Zn6S5Se (No. 8), Sb_S center (site 1 of 5), 1 in 10; LDA (remark: doubtful: the moment doesn't fit the electron count, so bands are partly filled on this k-mesh); net μ_spin per cell: 0.554 Bohr magnetons; maximum local spin moment: 0.279 Bohr magnetons
CaCl2-type CaBr2 (Pnnm), I substituting for Br, 1 in 16; SevenNet-0 (machine-learned potential); substitutional energy: 0.7 eV
Al3Ga3As3Sb2P (No. 157); LDA; volume: 24 A^3/atom
wurtzite CdSe (P63mc); PBE; volume: 30 A^3/atom [experiment: volume = 28.05 Å³/atom (diffraction)]
ordered Ge0.375Si0.625 (No. 38), neutral V_Si center (site 1 of 4), 32-atom cell, Ge-rich; PBEsol (remark: doubtful); ΔE_f: 2.8 eV
15R-ZnS; PBE; calculated E_gap: 2.0 eV [experiment: ZnS (β (cubic)): band gap = 3.6 eV (direct)]
ZnBaOS(100) surface (No. 63), 9.8 Å film; PBEsol; E_vac − E_VBM: 4.6 eV
Zr2Ga (I4/mcm), (101) surface, 10.5 Å film; MACE-MPA-0 (machine-learned potential); surface formation energy: 1.6 J/m2